Computed values

Within r2SCAN+rVV10, MgHg3RhNi (space group C2/m) (at 8 GPa) is found to have an average volume per atom of 18.3 Å³/atom.
As measured, unstrained In2S3 (R-3c) has a volume of 21.83 Å³/atom (diffraction). Within PET-MAD-S 1.6+D3(BJ) (machine-learned potential), ε-In2S3 (-0.5% biaxial strain in the (10-10) plane) is found to have an average volume per atom of 21.8 Å³/atom.
Within rVV10, 2H-SnS2 (+1.6% biaxial strain in the (10-10) plane) is found to have an average volume per atom of 24.2 Å³/atom.
Y6AlGaCN (space group F-43m) was studied in MS-B86bl, where its average volume per atom equals 22.5 Å³/atom.
Experimentally, unstrained InS (Pnnm) has a volume of 23.29 Å³/atom (diffraction). InS (space group Pnnm) (+0.5% biaxial strain in the (100) plane) was studied in r2SCAN+rVV10, where its average volume per atom equals 23.7 Å³/atom.
Within r2SCAN meta-GGA, Ge3C (space group R-3m) is found to have an average volume per atom of 17.3 Å³/atom.
WPd2 (space group Immm) was studied in r2SCAN+rVV10, where its average volume per atom equals 14.7 Å³/atom.
Within r2SCAN meta-GGA, CuAl2Se4 (space group P-42m) is found to have an average volume per atom of 23.4 Å³/atom.
Experiment gives Cs3Bi2Br9 (P-3m1) a volume of 38.79 Å³/atom (diffraction). Within r2SCAN meta-GGA, Cs3Bi2Br9 perovskite is found to have an average volume per atom of 39.7 Å³/atom.
Within r2SCAN meta-GGA, Pt2Mo-type MoNi2 (-4.5% biaxial strain in the (001) plane) is found to have an average volume per atom of 11.5 Å³/atom.
When ScCl3 (R-3) is measured, the volume is 26.11 Å³/atom (293 K, diffraction). ScCl3 (space group R-3) was studied in PET-OMAD-S+D3(BJ) (machine-learned potential), where its average volume per atom equals 24.0 Å³/atom.
Sc2PBi (space group P63/mmc) (at 1.5 GPa) was studied in DFT-LDA, where its average volume per atom equals 20.6 Å³/atom.
In experiments on Ga2O3 (C2/m), the volume is 10.44 Å³/atom (273 K, diffraction). Within MACE-MPA-0 (machine-learned potential), Ga2O3 (space group R3m) is found to have an average volume per atom of 10.6 Å³/atom.
Within r2SCAN+SOC, AgYTe2 (space group R3m) is found to have an average volume per atom of 36.7 Å³/atom.
Co2NiAl (space group P4/mmm) (-3% uniaxial strain along [110]) was studied in r2SCAN meta-GGA, where its average volume per atom equals 11.1 Å³/atom.
GaAlS2Se (space group Cm) (+1% biaxial strain in the (100) plane) was studied in DFT (PBEsol), where its average volume per atom equals 22.8 Å³/atom.